Computed values

crystal  space group  system  lab value  theory  remark  result
S₂Se₂TaW  No. 12  -  -  MACE-MPA-0 (machine-learned potential)  doubtful: it includes the strain energy of another functional's geometry  formation energy -0.67 eV per atom
L12 GeNi₃  -  P = 6 GPa  -  PBEsol  -  volume 10.7 Å3/atom
ScGaBi2O6  R3  +1.6% uniaxial strain along [11-20]  -  CHGNet 0.3.0 (machine-learned potential)  -  strain-induced change in total energy 0.909 meV/atom; longitudinal stress in uniaxial tension (+) or compression (−) 1.397 GPa
Al₃BN₆Sc₂  No. 8  -  -  WC  -  calculated minimum direct band gap 2.592 eV
CoAl3  P4/mmm  -  -  MACE-MPA-0 (machine-learned potential)  -  C44 6.96 GPa; Poisson's ratio ν_H in the Hill approximation 0.384
wurtzite MgO  P63mc  at 6 GPa  MgO (rocksalt, Fm-3m) at ambient pressure: highest zone-centre phonon = 396 cm⁻¹ (single crystal, 300 K, infrared spectroscopic ellipsometry)  PBEsol  without LO-TO splitting  top zone-centre optical mode 568 1/cm
AlNaTe₂  No. 38  at the lattice parameters of AgAlTe₂  -  PBE+D3(BJ)  -  mean nearest-neighbour (NN) spacing 2.755 angstrom; avg. NN distance at the Na site (5 neighbors) 2.855 angstrom
PtNi3  C2/m  +0.5% uniaxial strain along [001]  -  MEAM (force field)  -  volume 12.0 Å3/atom
Ba₂O₆SnZr  No. 123  -  -  PET-MAD-S 1.6 (machine-learned potential)  -  incompressibility 153 GPa
Fe₄O₉Ta₂  No. 165  +1.5% (0001) biaxial strain, out-of-plane dimension fixed  -  PBE  -  total magnetic moment per atom 1.07 μ_B/atom
K₃NbO₉Ta₂  No. 123  ε_biax = +2% in the (110) plane  -  HSE06@PBE  -  calculated minimum direct band gap 3.993 eV
BiIr₂NbS₈  No. 31  ε_biax = -2% in the (001) plane  -  PET-MAD-S 1.6+D3(BJ) (machine-learned potential)  -  volume 20.0 Å3/atom
MgZnO2  P3m1  +2% biaxial strain in the (0001) plane  -  GLLB-SC  doubtful  hole effective mass (harmonic mean over directions) 0.852 m_e
O₅SbV  No. 38  shear strain of +6.75% between the [001] and [010] directions  -  LDA  doubtful  mean nearest-neighbour (NN) spacing 1.801 angstrom; shortest Sb–neighbor distance in the first coordination shell 1.858 angstrom
ordered Ge₀.₉Si₀.₁  No. 160  -  -  PET-OMAD-S (machine-learned potential)  -  volume 22.5 Å3/atom
ordered Ti₀.₅Zr₀.₅O₂  No. 166  -  Ti0.5Zr0.5O2 (alloy, Pbcn): band gap = 3.65 eV (diffuse reflectance at room temperature)  r2SCAN  -  calculated bandgap energy 1.94 eV
S₃SeSnV  No. 156  -  -  r2SCAN  -  density of states within about 0.2 eV of the Fermi energy 0.446 states/eV per atom; spin polarization P close to the Fermi level 73.58 %; maximum atom-resolved spin moment 1.375 μ_B
ordered Cd₀.₅Zn₀.₅S  No. 156  ε_biax = +1.2% in the (10-10) plane  -  r2SCAN  -  effective mass of electrons 0.18 m_e
RePdAgIn  F-43m  -  -  PBEsol  -  volume 16.5 Å3/atom
β-BiI  -  -  -  LDA  -  hole effective mass (harmonic mean over directions) 0.338 m_e
BaFe₂S₄  No. 182  uniaxial strain ε = +2% along [11-20]  -  LDA  -  maximum atom-resolved spin moment 2.704 μ_B
gray antimony (Sb)  -  -  volume = 30.20 Å³/atom (diffraction)  PBE  -  volume 31.8 Å3/atom
N₂ScTi  No. 123  P = 5 GPa  -  PET-OMat-S (machine-learned potential)  -  volume 10.3 Å3/atom
Co₃Fe₅Mn₂  No. 123  -  -  PET-OMat-S (machine-learned potential)  -  volume 11.3 Å3/atom
CGe₄PbSi₄  No. 44  ε_biax = +3% in the (001) plane  -  PET-MAD-S 1.6 (machine-learned potential)  -  volume 21.2 Å3/atom
ordered Hf₀.₇₅Zr₀.₂₅O₂  No. 115  -  -  PET-OMat-S (machine-learned potential)  -  volume 11.3 Å3/atom
ordered Mg₀.₅Zn₀.₅Al₂O₄  No. 216  -  -  PBE0@PBE  -  calculated bandgap energy 7.13 eV
ordered HfGe₀.₅Si₀.₅O₄  No. 47  -  -  SevenNet-l3i5 (machine-learned potential)  -  lowest Γ-point phonon frequency excluding acoustic modes (imaginary reported as negative) 74.43 1/cm
Ti2InC  P63/mmc  +1.5% uniaxial strain along [11-20]  -  PBE  -  volume 15.4 Å3/atom
GaInPSb  R3m  +0.8% uniaxial strain along [0001]  -  PET-MAD-S 1.6 (machine-learned potential)  -  lowest Γ-point phonon frequency excluding acoustic modes (imaginary reported as negative) 52.72 1/cm
Cs2CuAsI6  Fm-3m  -  -  SevenNet-0 (machine-learned potential)  -  volume 39.1 Å3/atom
B2 MoTa  -  -  -  PBEsol  -  volume 16.3 Å3/atom